Simulation summary

PbSnSrTe3 (Imm2) was studied in HSE06, where its calculated minimum direct band gap equals 1.479 eV. Within HSE06+D3(BJ), 2H-WSe2 (under uniaxial strain of +0.5% in the [11-20] direction) is found to have a calculated minimum direct band gap of 1.911 eV. Experimentally, unstrained WSe2 (P63/mmc) has a smallest direct gap of 1.62 eV (300 K, piezoreflectance). Within r2SCAN, Al3RhS6 (R-3) (under uniaxial strain of +0.8% in the [0001] direction) is found to have a calculated minimum direct band gap of 1.329 eV. Within r2SCAN, Mg5S2SeTe2 (R3m) is found to have a calculated minimum direct band gap of 2.140 eV. Within LDA, Ag3NaK2Sb2 (R-3m) is found to have a calculated minimum direct band gap of 0.921 eV. SrGeSeO6 (P312) (at the lattice parameters of SrGeTeO6) was studied in HSE06, where its calculated minimum direct band gap equals 4.119 eV. Within DSH, LiNO3 (R32) is found to have a calculated minimum direct band gap of 8.029 eV. ZnHg2CdTe4 (P-4m2) (biaxially strained by +2% in the (110) plane, cell otherwise fixed) was studied in GW (G0W0@HSE06), where its calculated minimum direct band gap equals 0.702 eV. MgHgZn2S4 (R3m) (+2.4% biaxial strain in the (0001) plane, other dimensions held) was studied in DD-RSH-CAM, where its calculated minimum direct band gap equals 2.372 eV. Within HSE06, RbHS (Cmcm) is found to have a calculated minimum direct band gap of 4.194 eV. Within N12-SX, SiGeO4 (Pnc2) is found to have a calculated minimum direct band gap of 5.902 eV. BiCdSrF (P4/nmm) was studied in HSE06, where its calculated minimum direct band gap equals 0.928 eV. InY2RbS4 (P-6m2) (+1% isotropic strain within the (11-20) plane) was studied in HSE06, where its calculated minimum direct band gap equals 3.078 eV. SrSeO4 (I41/a) (-0.75% isotropic strain within the (001) plane) was studied in LDA, where its calculated minimum direct band gap equals 3.730 eV. GaIn6P7 (R3m) (at the lattice parameters of In6GaAs7) was studied in HSE06, where its calculated minimum direct band gap equals 0.719 eV. Within LAK, Al5P3As2 (I-4m2) is found to have a calculated minimum direct band gap of 2.354 eV.